rVV10 gives rhombohedral YCdNS (space group R-3m) an average volume per atom of 20.0 Å3/atom.

hybrid DFT (HSE06) predicts that tetragonal FePt4 (space group I4/m) has an average volume per atom of 14.9 Å3/atom.

PBEsol+SOC gives PtAlSn (space group F-43m) an average volume per atom of 19.4 Å3/atom.

r2SCAN+SOC predicts that MgCd7SSe7 (space group P3m1) (-1.5% biaxial strain in the (0001) plane) has an average volume per atom of 27.6 Å3/atom.

PET-MAD-S 1.6 (machine-learned potential) gives monoclinic Li2Al2SeTe3 (space group C2) an average volume per atom of 28.3 Å3/atom.

rev-vdW-DF2 predicts that rhombohedral Sr4As2HBr (space group R-3m) has an average volume per atom of 29.9 Å3/atom.

EAM (force field) gives L10 FePt (space group P4/mmm) an average volume per atom of 12.8 Å3/atom. Experiment gives FePt (P4/mmm) a volume of 13.70 Å³/atom (diffraction).

DFT (PBEsol) predicts that B2PAs (space group I-42d) (-0.8% biaxial strain in the (100) plane) has an average volume per atom of 12.4 Å3/atom.

PET-OMAD-S (machine-learned potential) predicts that monoclinic Pb5S3Se2 (space group C2/m) has an average volume per atom of 26.8 Å3/atom.

DFT (r2SCAN) gives scheelite LuVO4 (at 10 GPa) an average volume per atom of 10.7 Å3/atom. Experiment gives LuVO4 (I41/amd) at ambient pressure a volume of 12.80 Å³/atom (298 K, diffraction).

DFT (LDA) predicts that monoclinic BaC2 (space group C2/m) has an average volume per atom of 21.9 Å3/atom.

DFT (r2SCAN) gives monoclinic Sr2N2H (space group C2/c) an average volume per atom of 18.0 Å3/atom.

hybrid DFT (HSE06) gives HfSe2 (space group Pbca) an average volume per atom of 22.6 Å3/atom.

WC gives rhombohedral NaAg2TlCl6 (space group R3) an average volume per atom of 24.8 Å3/atom.

DFT (PBEsol) gives orthorhombic Ag2Se an average volume per atom of 19.0 Å3/atom. In the lab, it shows a volume of 19.86 Å³/atom (290 K, diffraction).

PBEsol+D3 gives trigonal Pb2CdI6 (space group P-31m) (at 3 GPa) an average volume per atom of 33.8 Å3/atom.

DFT (PBEsol) predicts that chalcopyrite BeGeN2 (+1.6% biaxial strain in the (100) plane) has an average volume per atom of 9.5 Å3/atom.

r2SCAN+D3(BJ) gives tetragonal BaGa4 (space group I4/mmm) an average volume per atom of 22.1 Å3/atom. As measured, it has a volume of 22.48 Å³/atom (diffraction).

hybrid DFT (HSE06) gives Tl2NiBr5 (space group I4mm) an average volume per atom of 33.9 Å3/atom.

DFT (r2SCAN) gives orthorhombic SiC (space group Imm2) an average volume per atom of 11.8 Å3/atom. Experiment gives SiC (R3m) a volume of 10.33 Å³/atom (diffraction).

HISS+SOC gives tetragonal ZrPd2Au (space group I4/mmm) (at 10 GPa) an average volume per atom of 15.8 Å3/atom.

MS-B86bl predicts that trigonal CdMgSSe (space group P3m1) has an average volume per atom of 26.5 Å3/atom.

r2SCAN+rVV10 predicts that cubic GaSb (+1.2% biaxial strain in the (111) plane) has an average volume per atom of 29.1 Å3/atom.

SevenNet-l3i5 (machine-learned potential) predicts that tetragonal ZnCdS2 (space group P-4m2) has an average volume per atom of 23.0 Å3/atom.

DFT (r2SCAN) predicts that rhombohedral NaGaSe2 (space group R-3m) (remark: doubtful) has an average volume per atom of 21.5 Å3/atom.

HSE12 predicts that tetragonal V3Ta2NbC6 (space group P4mm) has an average volume per atom of 10.0 Å3/atom.

PET-OMAD-S (machine-learned potential) predicts that zinc-blende SiGe (at 4.5 GPa) has an average volume per atom of 20.1 Å3/atom.

PET-OMat-S (machine-learned potential) predicts that Sc2SnSe3S (space group Cm) has an average volume per atom of 26.3 Å3/atom.

rVV10 gives monoclinic Sn2ZrF8 (space group C2/m) an average volume per atom of 17.2 Å3/atom.

vdW-DF-cx gives 2H-WS2 (space group P63/mmc) an average volume per atom of 17.6 Å3/atom. Measurements on it find a volume of 17.68 Å³/atom (diffraction).

PET-OMat-S (machine-learned potential) gives cubic Sr2AuSb (space group Fm-3m) an average volume per atom of 31.1 Å3/atom.

DFT (PBEsol) gives BaPtF (space group R-3m) an average volume per atom of 22.4 Å3/atom.